Calculated properties

Ni2In-type SrF$_{2}$, at 6 GPa | HSE06+BSE | median optical transition energy 12.53 eV
Y$_{2}$Pd$_{6}$Al (space group #12) | GGA-PBEsol | average DOS within approximately ±0.2 eV of the Fermi level 0.346 states/eV per atom
WZr2S2Se4 (space group P3m1) | r2SCAN+D3(BJ) | mass per unit volume 5.918 g/cc | mean distance to the closest neighbouring atom 2.603 Å | unit-cell edge length a 3.497 Å | lattice constant c 19.77 Å | avg. NN distance at the Zr site (6 neighbors) 2.658 Å
Hf$_{2}$WS$_{5}$Te (space group #156) | r2SCAN+rVV10 | bulk elastic modulus 39 GPa
Ba2CdGa7 (space group P-4m2) | r2SCAN meta-GGA | volume 23.0 Å3/atom
CaMgP2Te3Se3 (space group P1) | PET-MAD-S 1.6+D3(BJ) (machine-learned potential) | enthalpy of formation -0.71 eV per atom
LaYAl$_{2}$ (space group #225) | GGA-PBEsol | enthalpy of formation -0.39 eV per atom
C18H12ClN3O3 (space group P-1), at 8 GPa | rVV10 | unit-cell edge length a 5.228 Å | b-axis lattice constant 6.557 Å | lattice constant c 17.49 Å | mass per unit volume 2.039 g/cc | mean distance to the closest neighbouring atom 1.200 Å | shortest Cl–neighbor distance in the first coordination shell 1.747 Å; vs experimental value: C18H12ClN3O3 (P-1): a = 5.882, b = 7.542, c = 18.054 Å (single crystal, 293 K, single-crystal X-ray diffraction, on the paper's own axes)
Hf3VFe4 (space group P4/mmm) | GGA-PBEsol | mass per unit volume 12.04 g/cc | mean distance to the closest neighbouring atom 2.605 Å | unit-cell edge length a 3.031 Å | lattice constant c 12.16 Å | avg. NN distance at the V site (8 neighbors) 2.524 Å
CrFe6Ge6 (space group P6/mmm) | PET-OMat-S (machine-learned potential) | enthalpy of formation -0.08 eV per atom
CuPTe3 (space group P42/mnm), -2.25% biaxial strain in the (001) plane, other dimensions held | MACE-MPA-0 (machine-learned potential) | energy difference ΔE with respect to the unstrained lattice 2.134 meV/atom | average in-plane stress (σ$_{xx}$ + σ$_{yy}$)/2 (tensile > 0) -0.652 GPa
Sr3In2O4Te2 (space group R-3m) | HSE06+D3(BJ) | average DOS within approximately ±0.4 eV of the Fermi level 0.203 states/eV per atom
WTiSi$_{2}$ (space group #31), -3.6% biaxial strain in the (010) plane | r2SCAN meta-GGA | volume 13.9 Å3/atom
CoPd$_{2}$PtGe$_{8}$ (space group #5) | AM05 (remark: doubtful: it includes the strain energy of another functional's geometry) | enthalpy of formation -0.29 eV per atom
Pb$_{2}$HgZnS$_{4}$ (space group #160) | HSE06 hybrid DFT | theoretical E$_{g}$ (direct) 1.983 eV
ZrPd$_{2}$Cu (space group #139) | MS0 | average DOS within approximately ±0.2 eV of the Fermi level 0.370 states/eV per atom | average v$_{F}$ 5.371 10⁵ m/s
K$_{2}$HgF$_{6}$ (space group #225) | PET-MAD-S 1.6 (machine-learned potential) | longitudinal wave velocity of the polycrystalline aggregate 2.838 km/s | aggregate shear-wave velocity V$_{S}$ 1.435 km/s | elastic Debye temperature θ$_{D}$ 189.7 K
Y6IrO12 (space group R-3) | GGA-PBEsol (remark: doubtful) | electron effective mass m* 1.88 m_0
YSc$_{4}$AlN$_{6}$ (space group #156) | MACE-MPA-0 (machine-learned potential) | bulk elastic modulus 189 GPa
ZrCoNi$_{6}$ (space group #123) | GGA-PBEsol (remark: without LO-TO splitting) | highest phonon wavenumber at q = 0 (without LO–TO splitting) 272 cm⁻¹
CoNiAgSb$_{4}$ (space group #12) | GGA-PBEsol | average DOS within approximately ±0.4 eV of the Fermi level 0.536 states/eV per atom
Ba$_{3}$Sc$_{2}$Bi$_{4}$ (space group #12), -0.75% biaxial strain in the (100) plane | r2SCAN meta-GGA | volume 39.4 Å3/atom
As$_{4}$Te$_{3}$ (space group #166), +1.6% biaxial strain in the (0001) plane | DFT-LDA | average DOS within approximately ±0.2 eV of the Fermi level 0.063 states/eV per atom
W$_{3}$Pt$_{2}$Ni (space group #123) | PET-OMat-S (machine-learned potential) | frequency of the lowest Γ-point optical mode (negative values denote imaginary frequencies) 73.29 cm⁻¹
NiPt$_{3}$O$_{8}$ (space group #164), +2.25% biaxial strain in the (0001) plane | rev-vdW-DF2 | reciprocal of the direction-averaged inverse hole effective mass 2.728 m_0 | energy difference ΔE with respect to the unstrained lattice 13.41 meV/atom | average in-plane stress (σ$_{xx}$ + σ$_{yy}$)/2 (tensile > 0) 8.472 GPa
UV$_{2}$O$_{6}$ (space group #12) | r2SCAN meta-GGA | enthalpy of formation -3.07 eV per atom
PuTl$_{3}$ (space group #221) | DFT-LDA | average DOS within approximately ±0.4 eV of the Fermi level 1.740 states/eV per atom | highest spin magnetic moment among all atomic sites 5.266 μ_B
HfWN$_{2}$ (space group #174), -0.8% biaxial strain in the (10-10) plane | LAK | average DOS within approximately ±0.4 eV of the Fermi level 0.145 states/eV per atom
C$_{6}$H$_{2}$B$_{2}$Cl$_{2}$O$_{4}$ (space group #2), at 6 GPa | DFT-LDA | volume 9.7 Å3/atom; vs experimental value: C6H2B2Cl2O4 (P-1) at ambient pressure: volume 13.04 Å³/atom (100 K, diffraction)
Re2Sn3Te10 (space group P-3m1) | r2SCAN+rVV10 | mass per unit volume 7.608 g/cc | mean distance to the closest neighbouring atom 2.845 Å | unit-cell edge length a 4.025 Å | lattice constant c 31.18 Å | avg. NN distance at the Re site (6 neighbors) 2.719 Å
MgAg$_{2}$TeSe$_{4}$ (space group #74), +1% biaxial strain in the (010) plane | GGA-PBEsol | volume 21.8 Å3/atom
Ta2Co2AlSb (space group I-42d) | DD-PBE0 | theoretical E$_{g}$ (direct) 1.099 eV